According to PBEsol+DMFT, a W_Hf center (18-fold site) in Hf2Ni12P7 [P-6, no. 174] (on 1 of 4 sublattice sites) has a maximum dynamically screened moment of a d shell in the paramagnetic state of 0.038 Bohr magnetons and a largest instantaneous d-shell magnetic moment of 0.998 Bohr magnetons.
At the revPBE0 level, a P_O center (site 1 of 6) in Y4Zr3O12 [P-1, no. 2] (on 1 of 24 sublattice sites) shows a calculated energy separation between the highest filled and lowest empty states of 2.478 eV, a net spin magnetization integrated over the cell of 1 Bohr magnetons and a highest spin magnetic moment among all atomic sites of 0.445 Bohr magnetons.
According to HSE06, Cr3NAs [I4/mcm] has a density of states within about 0.2 eV of the Fermi energy of 0.374 states/eV per atom, an electron spin polarization in an energy window around E_F of 59.75 % and a highest spin magnetic moment among all atomic sites of 2.985 Bohr magnetons.
According to HSE06, the (100) surface of CuTiGe [I4/mmm] (10.8 Å film) (remark: doubtful: it includes the strain energy of another functional's geometry) has a surface energy per unit area of 2.25 J/m2.
Experimentally, MnO2 (P42/mnm) has an ordered moment of 2.34 μB (for Mn). At the PBEsol level, MnO2 [Pnnm, no. 58] shows a density of states within about 0.4 eV of the Fermi energy of 0.271 states/eV per atom and a highest spin magnetic moment among all atomic sites of 2.254 Bohr magnetons.
At the BEEF-vdW level, a W_Mo center in ZrMo2VS8 [Imm2, no. 44] (on 1 of 4 sublattice sites) shows a density of states within about 0.4 eV of the Fermi energy of 0.237 states/eV per atom, an electron spin polarization in an energy window around E_F of 48.91 %, a net spin magnetization integrated over the cell of 2.269 Bohr magnetons and a highest spin magnetic moment among all atomic sites of 0.915 Bohr magnetons.
At the HSE03 level, the (10-10) surface plane of Y3RuAl3Sn2 [P-62m, no. 189] (slab thickness = 18.6 Å) (remark: doubtful: it includes the strain energy of another functional's geometry) shows a surface energy per unit area of 1.16 J/m2.
At the r2SCAN+SOC level, a neutral Ag-on-Al antisite (site 1 of 3) in YAg7Al5 [C2] (26-atom cell, from the pure elements) (remark: doubtful: it includes the strain energy of another functional's geometry) shows a defect formation enthalpy ΔH_f of -0.01 eV.
At the HISS level, the (010) surface of Ti4W [P21/m] (9.1 Å film) shows a density of states within about 0.2 eV of the Fermi energy of 0.774 states/eV per atom.
According to HSE06, a (010)-cut slab of La6Ag5Al (~8 Å slab cut parallel to {110} of the cubic parent structure, with Au occupying the outermost Ag sites) has a calculated electronic band gap of 0.00 eV.
At the LDA level, the (110) surface plane of vacancy-ordered double perovskite Rb2PdBr6 (slab thickness = 14.6 Å) (remark: doubtful: it includes the strain energy of another functional's geometry) shows a surface energy per unit area of 0.15 J/m2.
According to PBEsol, Mg2LaNbN4 [Pmn2_1, no. 31] has a lattice parameter a of 7.388 angstrom, a unit cell dimension b of 5.938 angstrom and a length of lattice vector c of 5.408 angstrom.
According to HSEsol+SOC, the (101) surface plane of PdTl2 [I4/mcm, no. 140] (slab thickness = 6.5 Å) (remark: doubtful: it includes the strain energy of another functional's geometry) has a surface energy per unit area of 0.67 J/m2.
According to HSE06, MgZr9In2 [P4/mmm] has a density of states within about 0.4 eV of the Fermi energy of 0.745 states/eV per atom.
According to r2SCAN, Sc5Ag4Sn [P4/mmm, no. 123] has a density of states within about 0.4 eV of the Fermi energy of 0.869 states/eV per atom.
According to BEEF-vdW, TiNb3C2P2 [P3m1, no. 156] has a density of states within about 0.4 eV of the Fermi energy of 0.291 states/eV per atom.
At the HSE06 level, the (10-11) surface plane of SrLa2 [P-3m1, no. 164] (slab thickness = 12.4 Å) shows a density of states within about 0.2 eV of the Fermi energy of 1.307 states/eV per atom.
At the optB86b-vdW level, the (0001) surface plane of Ru [R-3m, no. 166] (slab thickness = 17.1 Å) shows a surface energy per unit area of 2.94 J/m2.
According to vdW-DF-C09, a Pd_Ir center in LaCuIrGe2 [I-4m2, no. 119] (on 1 of 5 sublattice sites) has a density of states within about 0.4 eV of the Fermi energy of 0.604 states/eV per atom.
According to HSE06, YPt5Pd2 [Pbam, no. 55] has a density of states within about 0.4 eV of the Fermi energy of 0.691 states/eV per atom.
At the r2SCAN level, the (010) surface of Sn3Ge2Si [Cm] (6.4 Å film, hydrogen-capped) shows an E_vac − E_VBM of 4.84 eV.
According to r2SCAN, the (110) surface plane of FeCo2Ni [P4mm, no. 99] (slab thickness = 3.5 Å) has a calculated electronic band gap of 0.00 eV.
At the PBEsol level, Ba2LaZrO6 [C2/m, no. 12] shows a density of states within about 0.4 eV of the Fermi energy of 0.845 states/eV per atom.
According to r2SCAN+SOC, the (010) surface plane of AuAg4Al [Cmmm, no. 65] (slab thickness = 6.3 Å) (remark: doubtful: the k-mesh, or the interpolation on it, may be too coarse) has a density of states within about 0.2 eV of the Fermi energy of 0.397 states/eV per atom.